Calculated properties

We ran PBE on B1 LiH and found that its polycrystalline Poisson's ratio ν (Hill average) is 0.077, its longitudinal sound speed in the polycrystalline material is 10.65 km s⁻¹, its transverse sound velocity v_t of the polycrystalline aggregate is 7.212 km s⁻¹ and its θ_D from elastic constants is 1169 K. Experimentally, it has a Poisson's ratio of 0.106 (isotropic average of measured elastic constants), a longitudinal speed of sound of 10.67 km/s (polycrystal, 298 K, 6Li isotope, ultrasound), a transverse speed of sound of 6.7 km/s (polycrystal, 298 K, 7Li isotope, shock waves) and a Debye temperature of 1135 K (from elastic constants, from ultrasonic elastic constants). When tetragonal Cd₂HgSeTe₂ [No. 119] is calculated with PET-OMat-S (machine-learned potential), the softest optical mode frequency at q = 0 (negative if unstable) is 27.08 cm^-1. We ran PBEsol on ScGaAl2N4 [P-42m] (+2.4% biaxial strain in the (001) plane) and found that its stiffness matrix element C33 is 197.3 GPa, its stiffness matrix element C44 is 114.7 GPa, its strain-induced change in total energy is 7.327 meV atom⁻¹, its direction-averaged in-plane stress σ_ip (positive for tension) is 4.120 GPa, its polycrystalline Poisson's ratio ν (Hill average) is 0.308 and its longitudinal sound speed in the polycrystalline material is 8.233 km s⁻¹. When tetragonal TiHfCO [No. 123] is calculated with r2SCAN, the softest optical mode frequency at q = 0 (negative if unstable) is 186.3 cm^-1, the phonon-limited basal-plane resistivity at room temperature is 21.23 μΩ·cm, the phonon-limited resistivity along the c axis at room temperature is 30.18 μΩ·cm, the electron-phonon coupling constant λ is 0.791 and the conduction-electron mean free path at room temperature is 3.831 nm. We ran PBEsol on rock-salt SrTe [Fm-3m] (+1.2% biaxial strain in the (110) plane) (remark: doubtful) and found that its electron band mass is 0.33 mₑ. When LiF is calculated with GW (G0W0 from PBEsol), the calculated band gap is 13.57 eV. As measured, it has a band gap of 14.2 eV (bulk). We ran PET-OMAD-S (machine-learned potential) on NbP [I41md] (at 6 GPa) and found that its Voigt–Reuss–Hill shear modulus is 100.8 GPa, its Young's modulus (Voigt–Reuss–Hill average) is 259.5 GPa, its stiffness matrix element C11 is 325.2 GPa, its stiffness matrix element C12 is 179.6 GPa, its stiffness matrix element C13 is 143.2 GPa and its stiffness matrix element C33 is 266.4 GPa. As measured, NbP (tetragonal non-centrosymmetric, I41md) at ambient pressure has a C11 of 350 GPa (single crystal, 77 K, ultrasound pulse-echo). As measured, NbP (tetragonal, I41md) at ambient pressure has a C33 of 280 GPa (1.8 K, ultrasound pulse-echo with density). When CsCl-type RhAl (-1.5% uniaxial strain along [111]) is calculated with LDA, the volume is 12.8 Å³ per atom.